crystal & space group & system & functional & remark & result & measured \\
\hline
Au$_3$Ni$_3$Mn$_2$ & Pmmm, #47 & - & PBEsol & without LO-TO splitting & highest zone-center phonon 237 cm⁻¹ & - \\
A15 Nb$_3$Te & - & - & r²SCAN+rVV10 & - & volume 18 Å³ per atom & - \\
Co$_2$Sr$_2$O$_5$ & P4/mmm, #123 & - & r2SCAN & - & volume 13 Å³ per atom & Co2Sr2O5 (Ima2): volume 13.36 Å³/atom (diffraction) \\
LaB$_6$ & Pm$\bar{3}$m, #221 & keeping the CaB$_6$ lattice & rSCAN & - & calculated band gap 0.0 eV & - \\
AgCuHgGeS4 & Ama2 & - & HSE06 & - & calculated band gap 0.0 eV & - \\
InK$_2$ & P6/mmm, #191 & - & PET-OMAD-S (machine-learned potential) & without LO-TO splitting & highest zone-center phonon 122 cm⁻¹ & - \\
Au3Sn & Pmmn & - & MACE-MPA-0 (machine-learned potential) & without LO-TO splitting & highest zone-center phonon 119 cm⁻¹ & - \\
LuCuBi2 & P4/nmm & - & PBEsol & - & formation energy -0.3 eV per atom & - \\
CdHgZn3Te5 & R3m & - & Stillinger-Weber (force field) & without LO-TO splitting & highest zone-center phonon 271 cm⁻¹ & - \\
NiV & P4/mmm, #123 & - & MACE-MPA-0 (machine-learned potential) & - & lowest optical phonon at the zone centre (negative if imaginary) 136.3 cm⁻¹ & - \\
VTaSSe$_3$ & P3m1, #156 & keeping the TaSnSSe$_3$ lattice & rev-vdW-DF2 & - & density of states within about 0.2 eV of the Fermi level 0.702 states/eV per atom; spin polarisation near the Fermi level 42.93 %; largest spin moment on one atom 1.266 μB & - \\
AgCu$_7$ & Fm$\bar{3}$m, #225 & - & PET-OMAD-S (machine-learned potential) & - & shear modulus (Hill average) 49.26 GPa; Young's modulus (Hill average) 133.0 GPa; elastic constant C11 180.7 GPa; elastic constant C12 131.3 GPa; elastic constant C44 77.94 GPa; Poisson's ratio (Hill average) 0.350 & - \\